First-principles data

BaMgC4 [Cmmm] / SCAN / calculated minimum vertical band gap 2.622 eV
Ge5Si7 [P3m1], on the lattice of Sn5Si7 / HISS / calculated minimum vertical band gap 0.681 eV
MgZn$_{5}$S$_{4}$Se$_{2}$ [P3m1], ε$_{biax}$ = +2% in the (0001) plane, all other strains zero / PBEsol / calculated minimum vertical band gap 1.467 eV
Mg$_{2}$HgZnSe$_{4}$ [P3m1], lattice fixed to that of Mg$_{2}$HgZnS$_{4}$ / HSE06 / calculated minimum vertical band gap 1.947 eV
BeAuVO$_{4}$ [I-4], lattice fixed to that of BeAgVO$_{4}$ / HSE06 / calculated minimum vertical band gap 2.370 eV
Ca4As2BrI [R-3m], +3% shear strain between [11-20] and [1-100] / PBEsol / calculated minimum vertical band gap 1.561 eV
Sc$_{3}$InN$_{4}$ [Pmmm], -2.4% equibiaxial strain in (010) / HSE06 / calculated minimum vertical band gap 1.836 eV
KCl2 [C2/m] / r²SCAN / calculated minimum vertical band gap 3.025 eV
AlBAs$_{2}$ [R3m], uniaxial strain ε = -1% along [1-100] / HSE06 / calculated minimum vertical band gap 1.391 eV / strain-induced change in total energy 0.947 meV atom⁻¹ / uniaxial stress (+ tensile, − compressive) -1.659 GPa
RbScO2 [P63/mmc], at 1.5 GPa / TPSSh / calculated minimum vertical band gap 5.016 eV
TiSn$_{3}$C$_{4}$ [P3m1] / TM / calculated minimum vertical band gap 1.683 eV
h-BN [P63/mmc], +4.5% shear strain between [0001] and [1-100] / HSE06 / calculated minimum vertical band gap 5.833 eV; vs experiment: BN (hexagonal (h-BN), P63/mmc): smallest direct gap = 6.45 eV (film, doped, 300 K, photocurrent excitation spectroscopy)
SiTe$_{2}$ [Ibam], +1.5% equibiaxial strain in (001) / SCAN / calculated minimum vertical band gap 0.591 eV
ordered SnS0.25Se0.25Te0.5 [R3m, no. 160] / r²SCAN / calculated minimum vertical band gap 0.308 eV
Ga3PAs2 [P3m1] / HSE06 / calculated minimum vertical band gap 1.728 eV
Mg$_{3}$CdTe$_{4}$ [P-43m], external pressure of 4 GPa / M11 / calculated minimum vertical band gap 7.332 eV; vs experiment: Mg3CdTe4 (alloy, F-43m): band gap = 2.8 eV (film)
LaVO$_{4}$ [I4$_{1}$/a] / CAM-B3LYP / calculated minimum vertical band gap 8.167 eV
CaSc$_{2}$Se$_{4}$ [I422] / HSE06 / calculated minimum vertical band gap 2.163 eV
KN$_{3}$ [R-3m] / evGW0@r²SCAN / calculated minimum vertical band gap 7.708 eV
LiTaPtZn [F-43m] / PBEsol / calculated minimum vertical band gap 1.277 eV
In$_{4}$AlAs$_{5}$ [R3m] / PBEsol (remark: doubtful: the gap is so narrow that the bands may be crossed or inverted) / calculated minimum vertical band gap 0.040 eV
Cd$_{2}$Mg$_{2}$S$_{3}$Te [R3m] / HSE06 / calculated minimum vertical band gap 1.148 eV
Pb2Zn3Se4Te [R3m] / r²SCAN / calculated minimum vertical band gap 0.943 eV
Cs2GeCl5I [I4mm], +1.5% biaxial strain in the (110) plane, other dimensions held / HSE06 / calculated minimum vertical band gap 2.259 eV